Crystal & Space group & Case & Method & Result & measured \\
\hline
orthorhombic perovskite CaZrO$_{3}$(001) slab & - & 11.1 Å film & HSE03 & calculated direct gap E$_{g}$,dir 5.207 eV & - \\
HgZn$_{2}$Te$_{3}$(100) slab & I$\bar{4}$m2 & 8.8 Å film & LDA & calculated direct gap E$_{g}$,dir 1.070 eV & - \\
InGa2BAs4 & Cm & (010) surface, 7.8 Å film & LDA & calculated direct gap E$_{g}$,dir 1.138 eV & - \\
RbSb(001) slab & P2$_{1}$2$_{1}$2$_{1}$ & 12.7 Å film & HISS & calculated direct gap E$_{g}$,dir 1.470 eV & bulk RbSb (P212121): band gap 0.88 eV \\
BeZn2Te3 & P3m1 & (11-20) surface, 6.3 Å film & HSE06 & calculated direct gap E$_{g}$,dir 2.671 eV & - \\
CsRbTlBi & - & (010)-oriented film, about 9 Å thick (on the ordered crystal's own axes) & r²SCAN & calculated direct gap E$_{g}$,dir 0.532 eV & - \\
Mg$_{3}$SeTe$_{2}$ & Cc & - & HSEsol & calculated direct gap E$_{g}$,dir 3.020 eV & - \\
WMoSe2Te2 & Cm & sheet, 3 layers & HSE06+D3 & calculated direct gap E$_{g}$,dir 1.492 eV & - \\
Cu$_{2}$CdSiS$_{3}$Se(010) slab & Cm & 15.5 Å film & LDA & calculated direct gap E$_{g}$,dir 0.983 eV & - \\
HfPt$_{2}$S$_{3}$Se$_{3}$ & Cm & - & HSE03 & calculated direct gap E$_{g}$,dir 1.491 eV & - \\
In$_{2}$AlNAs$_{2}$(11$\bar{2}$0) slab & P3m1 & 3.9 Å film & HSEsol & calculated direct gap E$_{g}$,dir 2.466 eV & - \\
orthorhombic PtCaH4 & Immm & - & PBEsol & calculated direct gap E$_{g}$,dir 1.452 eV & - \\
LaCN$_{2}$F(110) slab & P2$_{1}$/m & 12.6 Å film & HSE06 & calculated direct gap E$_{g}$,dir 4.421 eV & - \\
Zn$_{2}$CdTe$_{3}$ & Cmc2$_{1}$ & - & r2SCAN+rVV10 & calculated direct gap E$_{g}$,dir 1.615 eV & - \\
TaO2 & P21/c & - & HSE06 & calculated direct gap E$_{g}$,dir 1.367 eV & TaO2 (P42/mnm): band gap 0.3 eV (film, spectroscopic ellipsometry) \\
Sn$_{2}$Si$_{5}$(001) slab & C2/m & 9.2 Å film, hydrogen-capped & r2SCAN+rVV10 & calculated direct gap E$_{g}$,dir 0.948 eV & - \\
Pb$_{2}$SeTe(11$\bar{2}$0) slab & R3m & 6.5 Å film & HSEsol & calculated direct gap E$_{g}$,dir 1.525 eV & bulk PbSe0.5Te0.5 (alloy, Fm-3m): band gap 0.3 eV (300 K, optical gap) \\
RbNaZnS2 & C2/c & - & HSE06 & calculated direct gap E$_{g}$,dir 3.410 eV & - \\
BiGaO3 & Pcca & (001) surface, 5.0 Å film & HISS & calculated direct gap E$_{g}$,dir 4.262 eV & - \\
melilite-type Be$_{2}$Y$_{2}$SiO$_{7}$(100) slab & - & 10.9 Å film & r²SCAN & calculated direct gap E$_{g}$,dir 4.798 eV & - \\
HfS2Br2 & C2/m & sheet, 1 layer & HSE12 & calculated direct gap E$_{g}$,dir 3.120 eV & - \\
KNa$_{2}$VO$_{4}$(100) slab & I$\bar{4}$2m & 5.7 Å film & PBEsol & calculated direct gap E$_{g}$,dir 3.653 eV & - \\
Sn$_{4}$GeS$_{4}$Se$_{6}$ & Cm & isolated sheet, 2 layers & HSE06+D3(BJ) & calculated direct gap E$_{g}$,dir 1.266 eV; directional harmonic mean hole mass ⟨1/m$_{h}$*⟩⁻¹ 0.357 m_0 & - \\
CaZnAs(010) slab & C2/m & 8.4 Å film & HSE06 & calculated direct gap E$_{g}$,dir 1.209 eV & - \\